Simulation summary

r²SCAN, of the electrons alone, at long wavelengths run on Ba2CaBr6 (space group Immm, No. 71) finished: refractive index n = 1.779, birefringence = 0.005
optB86b-vdW run on InGeBr3 (space group R-3, No. 148) finished: energy barrier for interlayer sliding = 13.88 meV/Å^2, sliding barrier ΔE_slide (larger value if there are two inequivalent gaps) = 13.88 meV/Å^2
DFT (r2SCAN) run on post-perovskite MgGeO3 (space group Cmcm) finished: theoretical bandgap energy = 3.68 eV; vs experimental value: MgGeO3 (Pbca): optical gap 5.68 eV (polycrystal, 295 K, diffuse reflectance)
r²SCAN+rVV10, harmonic run on tellurium dioxide (TeO2) (space group P2_12_12_1, No. 19) finished: lowest optical phonon frequency ω_opt(Γ) in r2SCAN (< 0 if imaginary) = 56 cm⁻¹, r2SCAN maximum zone-center phonon frequency without the nonanalytic correction = 812 cm⁻¹, r²SCAN maximum phonon frequency ω_max = 818 cm⁻¹, first moment of the normalized r2SCAN phonon density of states = 336 cm⁻¹, first phonon band gap edge ratio from r2SCAN (upper/lower, 1 when there is no gap) = 1.15, vibrational zero-point energy at the r²SCAN level = 62.5 meV per atom; vs experimental value: TeO2 (alpha-TeO2 tetragonal, P41212): highest zone-centre phonon 784 cm⁻¹ (single crystal, polarized Raman)
DFT (r2SCAN) run on yttrium orthoaluminate (YAlO3) (space group P6_3cm, No. 185) finished: D_calc = 4.67 g cm⁻³, crystal binding energy relative to isolated atoms = 6.79 eV per atom; vs experimental value: YAlO3 (orthorhombic, Pnma): density 5.35 g/cm³ (single crystal, undoped)
DFT (r2SCAN) run on HfPtSn (space group F-43m, No. 216) finished: theoretical bandgap energy = 1.05 eV
r²SCAN+rVV10 run on CrSeBr (space group I41md) finished: total magnetic moment per atom = 1.00 μ_B/atom
hybrid DFT (HSE06) run on FePtP6 (space group C2/m, No. 12) finished: theoretical bandgap energy = 0.07 eV